Computed values

vanadium boride (V2B3) in Cmcm | r2SCAN+D3(BJ) | DOS near E_F (about ±0.2 eV) 0.369 states/eV per atom
beryllium selenide (BeSe) in P42/mnm | PET-OMAD-S (machine-learned potential) (remark: without LO-TO splitting) | highest phonon wavenumber at q = 0 (without LO–TO splitting) 573 1/cm; vs lab value: BeSe (F-43m): highest zone-centre phonon 501 cm⁻¹ (film, Raman scattering)
C1 Ge1 Si2 in P3m1, +2.4% (0001) biaxial strain | GGA-PBEsol | resistivity ρ at 300 K 87 uOhm cm
cesium potassium magnesium arsenide (CsKMg2As2) in P4mm | HSE | theoretical bandgap 1.7 eV
Ti2Ni in I4/mmm, +2.4% biaxial strain in the (001) plane | r²SCAN | theoretical bandgap 0.0 eV
LaPtSn intermetallic in P-6m2, (11-20) plane strained biaxially by -3.6%, remaining dimensions unchanged | r2SCAN+rVV10 | DOS near E_F (about ±0.2 eV) 0.412 states/eV per atom | average band velocity magnitude at E_F 4.918 10⁵ m/s | E_strained − E_unstrained 43.00 meV/atom | avg. in-plane stress (+ = tension) -8.452 GPa
ScRhNiCd intermetallic in F-43m | PET-OMat-S (machine-learned potential) | cell volume per atom 16 Å3/atom
Sc2ZrGaN in P4/mmm | GGA-PBEsol | DOS near E_F (about ±0.2 eV) 0.463 states/eV per atom | Hill-averaged shear modulus G_H 91.13 GPa | VRH Young's modulus 222.5 GPa | elastic modulus C11 266.9 GPa | elastic modulus C12 54.03 GPa | elastic modulus C13 63.16 GPa
TaVPd2 intermetallic in P4mm | PET-MAD-S 1.6 (machine-learned potential) | enthalpy of formation -0.3 eV per atom
W8Hg in I4/mmm | DFT-LDA | theoretical bandgap 0.0 eV
Ac1 Al1 Li2 S1 Se2 Te1 in P1 | GGA-PBEsol | enthalpy of formation -1.3 eV per atom
N2 O1 Sr3 Zn1 in P4/mmm | WC | cell volume per atom 18 Å3/atom
Al3 As1 In1 N3 in R3m, (0001) plane strained biaxially by +1.5%, remaining dimensions unchanged | SCAN | DOS near E_F (about ±0.2 eV) 0.097 states/eV per atom
hafnium nitride (Hf3N4) in Fd-3m | r²SCAN (remark: without LO-TO splitting) | highest phonon wavenumber at q = 0 (without LO–TO splitting) 818 1/cm
MnPtNi2 in P4/mmm | DFT-LDA | enthalpy of formation -0.1 eV per atom
magnesium mercury iodide (MgHgI2) in P63/mmc | PET-OMAD-S (machine-learned potential) | cell volume per atom 40 Å3/atom
AlSb2O4Br in P4/mmm | r²SCAN | CBM effective mass 0.26 m₀
Ca1 I1 N1 Sr1 in P-3m1, -1.5% (0001) biaxial strain | GGA-PBEsol | lowest zone-centre optic mode frequency (negative when imaginary) 48.98 1/cm | mean high-frequency relative permittivity 5.867 | long-wavelength refractive index n_∞ averaged over polarisation directions 2.422 | signed birefringence (n_ε − n_ω) 0.011
NaAgS in P4/nmm | MACE-MPA-0 (machine-learned potential) | enthalpy of formation -0.6 eV per atom
magnesium cadmium oxide (MgCd4O5) in I4/m, -2% (100) biaxial strain | GGA-PBEsol (remark: doubtful: two programs disagree under PBEsol) | E_strained − E_unstrained 6.887 meV/atom
Ta3VW2C3 in P3m1 | optB86b-vdW | enthalpy of formation -0.4 eV per atom
TiMo2Al2 intermetallic in P4/mbm | r²SCAN (remark: doubtful) | basal-plane ρ_e-ph at room temperature 93.19 uOhm cm | phonon-limited resistivity along the c axis at room temperature 56.10 uOhm cm | electron-phonon coupling strength λ 0.264 | electron MFP at room temperature 4.910 nm
strontium yttrium oxide (SrY2O4) in Fd-3m | r2SCAN+rVV10 | enthalpy of formation -3.7 eV per atom
indium aluminum arsenide (In2Al3As5) in I-4m2 | r²SCAN | Debye temperature derived from elastic moduli 326.0 K
WSTe in P-3m1, on the lattice of HfSTe | optB88-vdW | DOS near E_F (about ±0.2 eV) 0.571 states/eV per atom
In1 P1 S4 in I-4, +1% uniaxial strain parallel to [001] | PET-OMat-S (machine-learned potential) | cell volume per atom 26 Å3/atom; vs lab value: unstrained In1 P1 S4 (I-4): volume 23.87 Å³/atom (diffraction)
Zr2Au3Ag intermetallic in P4mm | HSE | DOS near E_F (about ±0.2 eV) 0.322 states/eV per atom
Au2AgZn intermetallic in P4/mmm | SOGGA | cell volume per atom 16 Å3/atom
Pt2NiGa intermetallic in P4/mmm | MACE-MPA-0 (machine-learned potential) | Hill-averaged shear modulus G_H 72.95 GPa | VRH Young's modulus 194.9 GPa | elastic modulus C11 277.9 GPa | elastic modulus C12 172.0 GPa | elastic modulus C13 161.5 GPa | elastic modulus C33 244.3 GPa
Y3Pd2Zn intermetallic in P4/mmm | r²SCAN | DOS near E_F (about ±0.2 eV) 0.608 states/eV per atom | direction-averaged Drude plasma frequency 4.590 eV | ħω_p,ab 5.131 eV | intraband plasma energy for polarisation parallel to the c axis 3.250 eV | ρ_0λ averaged over transport directions 12.81 10⁻¹⁶ Ω m² | ρ_0λ within the basal plane 10.46 10⁻¹⁶ Ω m²
La1 N1 Ni2 P1 in Cmcm | HSE | enthalpy of formation -0.8 eV per atom
Cl4 Se1 Te3 Zr2 in Cm, strained +4.5% in shear between [100] and [010] | HSE | nearest-neighbor distance averaged over all atoms 2.565 Å | minimum first-shell coordination distance d_min of Se 2.501 Å | maximum first-shell bond length around selenium 3.127 Å